perovskite LaInO3 was studied in SevenNet-0 (machine-learned potential), where its energy of formation equals -2.55 eV per atom.

Within PBEsol+D3(BJ), InGaSb2 (space group P3m1, No. 156) (remark: doubtful: it includes the strain energy of another functional's geometry) is found to have an energy of formation of 0.03 eV per atom.

SiSn (space group P3m1, No. 156) was studied in r2SCAN (remark: doubtful: it includes the strain energy of another functional's geometry), where its energy of formation equals 0.13 eV per atom.

When TiCo (Pm-3m) is measured, the formation enthalpy is -0.428 eV/atom (298 K, direct synthesis calorimetry). TiCo (space group Pm-3m, No. 221) was studied in optB88-vdW (remark: doubtful: it includes the strain energy of another functional's geometry), where its energy of formation equals -0.42 eV per atom.

Within AM05, InTaO4 (space group Cmcm, No. 63) (remark: doubtful: it includes the strain energy of another functional's geometry) is found to have an energy of formation of -2.15 eV per atom.

Within PBEsol, IrCoGeSi (space group P21, No. 4) is found to have an energy of formation of -0.41 eV per atom.

AgAu11In2Sn2 (space group I4/mmm, No. 139) was studied in LDA, where its energy of formation equals -0.08 eV per atom.

Within MACE-MPA-0 (machine-learned potential), Ga5P4Sb (space group Imm2, No. 44) is found to have an energy of formation of -0.35 eV per atom.

Within PBE, a 2D sheet of W2MoS5Te (space group Cm, No. 8) (1 monolayer) (remark: doubtful: it includes the strain energy of another functional's geometry) is found to have an energy of formation of -0.74 eV per atom.

Within PET-MAD-S 1.6+D3(BJ) (machine-learned potential), a 2D sheet of Mg2SnBr6 (space group C2/m, No. 12) (1 monolayer) is found to have an energy of formation of -1.53 eV per atom.

In the lab, NaS (P-62m) shows a formation enthalpy of -48.1 kcal/mol (298 K). alpha-NaS was studied in PBE, where its energy of formation equals -0.84 eV per atom.

Ru2Ni3PtAl6 (space group Cm, No. 8) was studied in SCAN (remark: doubtful: it includes the strain energy of another functional's geometry), where its energy of formation equals -0.92 eV per atom.

Within PBEsol, NiCu5 (space group C2/m, No. 12) is found to have an energy of formation of 0.00 eV per atom.

Within PET-OMat-S (machine-learned potential), FeCoPdNi (space group Pmmm, No. 47) is found to have an energy of formation of -0.03 eV per atom.

Within r2SCAN, Sc3GaBAlN6 (space group Cm) (remark: doubtful: it includes the strain energy of another functional's geometry) is found to have an energy of formation of -1.33 eV per atom.

ZrWN2 (space group P-6, No. 174) was studied in PBE, where its energy of formation equals -1.00 eV per atom.